Simulation summary

With r²SCAN+D4, we obtain for TaSe₂ (space group P6̄m2) a density ρ of 8.28 g/cm3, an energy above the convex hull of competing phases of -72 meV/atom and a total density of states (TDOS) at E_F of 0.45 per eV per atom. In the lab, it shows a density of 8.665 g/cm³ (4Ha).
Calculations on the (11-24) surface of NiAs-type MgTe (space group P63/mmc) with r²SCAN+rVV10 yield a γ_surf of 0.5 J/m².
With r²SCAN+rVV10, we obtain for GaAs (space group I4/mmm) a total density of states (TDOS) at E_F of 0.381 per eV per atom.
Calculations on Ba₅Ga₅Pb (space group P6̄m2) with r²SCAN yield a shear modulus of elasticity of 19 GPa and a modulus of elasticity in tension of 48 GPa.
With r²SCAN+rVV10, we obtain for EuTiO₃ (space group Pm3̄m) a total magnetic moment per atom of 0.0 μ_B/atom. Experimentally, EuTiO3 (I4/mcm) has a saturation moment per atom of 1.386 μB (powder, in a saturating field, 1.3 K, saturation magnetisation above 1.4 T).
Calculations on the (013) surface of W₂Si (space group Fddd) with GGA-PBEsol yield a γ_surf of 2.8 J/m².
With r²SCAN, we obtain for the (123̄2) surface of Sr₃MoO₆ (space group R3̄) an adsorption energy of the undissociated CH₄ molecule with the r²SCAN meta-GGA of -0.22 eV.
With r²SCAN+rVV10, we obtain for the (0001) surface of MgAl2Te4 (space group R-3m) an ionization potential of 4.7 eV.
With r²SCAN, we obtain for Zr₅Sb₃O (space group P6₃/mcm) a density ρ of 7.87 g/cm3, an energy above the convex hull of competing phases of 84 meV/atom, an energy of cohesion of 5.53 eV per atom and a total density of states (TDOS) at E_F of 0.41 per eV per atom.
Calculations on the (001) surface of ordered CuAlTe₁.₅S₀.₅ (space group C2) with r²SCAN yield a γ_surf of 0.4 J/m².
With r²SCAN+rVV10, we obtain for the (101̄) surface of Zr₂CuSi₂ (space group C2/m) a vacuum work function of 3.9 eV.
With HSE, we obtain for Suzuki phase Li₆MgBr₈ a theoretical band gap E_g of 6.0 eV.
Calculations on Cu₂ZnSnTeSe₃ (space group Cm) with r²SCAN+rVV10 yield an average volume per atom of 24 Å³ per atom.
With GGA-PBEsol, we obtain for Nd₂Zn₁₅Ge₂ (space group R3̄m) an average volume per atom of 16 Å³ per atom. In experiments on it, the volume is 16.53 Å³/atom (diffraction).
With r²SCAN, we obtain for TaNbW (space group Fmm2) an average volume per atom of 17 Å³ per atom.
Calculations on the (001) surface of TmMg₇ (space group Cmcm) with RPBE (remark: on (001), next to Mg and Tm) yield a dissociative chemisorption energy of H₂ with fragments on neighbouring sites at the RPBE level of -0.94 eV.
With r²SCANh, we obtain for SrHg₁₂Cd₁₁O₂₄ (space group C2/m) an E_form of -0.9 eV per atom.
Calculations on NdMg₅Ni (space group Cmcm) with GGA-PBEsol yield a shear modulus of elasticity of 24 GPa and a modulus of elasticity in tension of 62 GPa.
With r²SCAN+rVV10, we obtain for La₄Ga₂O₉ (space group P2₁/c) an E_form of -3.3 eV per atom.
With r²SCAN+U, we obtain for PbBiNi₂O₆ (space group R3) a shear modulus of elasticity of 65 GPa and a modulus of elasticity in tension of 168 GPa.
With r²SCANh, we obtain for TlGa₂₈Al₃O₄₈ (space group P1) a density ρ of 5.98 g/cm3 and an energy above the convex hull of competing phases of 13 meV/atom.
Calculations on orthorhombic CaZrO3 (space group Pnma) with r²SCAN yield an E_form of -3.6 eV per atom. As measured, CaZrO3 (Pnma) has a formation enthalpy of -1767 kJ/mol (298 K, Kubaschewski's thermochemical tables).
With r²SCAN, we obtain for the (202̄1) surface of YPd₃Ga₂ (space group P6/mmm) a vacuum work function of 4.1 eV.
Calculations on Li2Ag4In3 (space group C2/m) with r²SCAN yield a density ρ of 7.82 g/cm3, an energy above the convex hull of competing phases of 25 meV/atom, an energy of cohesion of 2.61 eV per atom and a total density of states (TDOS) at E_F of 0.25 per eV per atom.
With r²SCAN, we obtain for SmTiGe (space group I4/mmm) (remark: 4f moments left out) a total magnetic moment per atom of 0.7 μ_B/atom.
With r²SCAN+rVV10, we obtain for Bi₄InSe₇ (space group P3̄m1) an E_form of -0.4 eV per atom.
Calculations on Ca₄Bi₂O₉ (space group P3̄c1) with derived from HSE06, and from the study of self-trapping (r²SCAN, with the carrier's self-interaction removed), with any spin-orbit correction yield a theoretical energy gap, corrected for any spin-orbit coupling, minus the depth of the self-trapped electron state below the CBM of 1.91 eV.
Calculations on CaTa4O11 (space group P6322) with r²SCAN yield a shear modulus of elasticity of 57 GPa and a modulus of elasticity in tension of 155 GPa.
Calculations on MgZnSnO₄ (space group P4₁22) with r²SCAN yield an E_form of -2.1 eV per atom.
With r²SCAN+rVV10, we obtain for NaCl-type ScBi an average energy of a set of vacancies of 2.29 eV.
Calculations on TaNb3 (space group Fm-3m) with r²SCAN yield an E_form of 0.0 eV per atom.
Calculations on the (301) surface of HfWRe (space group Imma) with r²SCAN yield a γ_surf of 3.3 J/m².